First-principles data

Crystal; Symmetry; Functional; Result; experimental value
CeMgF6; Fm-3m; a fit to the RPA's screening (on r2SCAN's bands); screening wavenumber 1.31 Å⁻¹; -
Na3AlP2; #72; HSE; computed minimum direct band gap 2.41 eV; -
LiIr3; #194; r²SCAN; bulk modulus B 206 GPa; -
NbSCl; #160; r2SCAN+rVV10; "mass per unit volume 4.57 g cm⁻³; decomposition energy (negative if stable) 57 meV per atom; E_coh per atom 5.18 eV atom⁻¹"; -
RbLiI2; #122; HSE; computed minimum direct band gap 4.37 eV; -
Rb3Mg2Cl2F9; #139; r2SCAN+rVV10; "mass per unit volume 3.66 g cm⁻³; decomposition energy (negative if stable) 19 meV per atom; E_coh per atom 3.82 eV atom⁻¹"; -
Li2ScTl; #225; r²SCAN; magnetic moment 0.00 μ_B/atom; -
CrPu2VO6; #14; r²SCAN; "largest local moment 4.36 Bohr magnetons; magnetization 0.91 T; energetic preference for ferromagnetism over the lowest-lying alternative ordering -43 meV per magnetic atom"; -
BaZrO3; #194; r²SCAN; computed minimum direct band gap 3.44 eV; BaZrO3 (cubic perovskite, Pm-3m): smallest direct gap 4.89 eV (UV-visible transmittance)
Na2CrCl4; C2/c; r2SCAN+U; magnetic moment 0.00 μ_B/atom; -
V3TeCl4; #8; r²SCAN; magnetic moment 0.00 μ_B/atom; -
ScTi4N5; #87; r²SCAN; formation energy -1.98 eV atom⁻¹; -
Li4Cu2S3; #63; DD-r2SCANH with spin-orbit coupling; DD-r2SCANH minimum direct gap minus fundamental gap 0.16 eV; -
FeRuTa2O8; #44; r2SCAN+U; formation energy -2.43 eV atom⁻¹; -
TlCu2VS4; #40; r2SCAN+rVV10; "mass per unit volume 4.98 g cm⁻³; E_coh per atom 4.19 eV atom⁻¹"; -
LaNi4P3; #123; r²SCAN; volume 14.6 Å^3/atom; -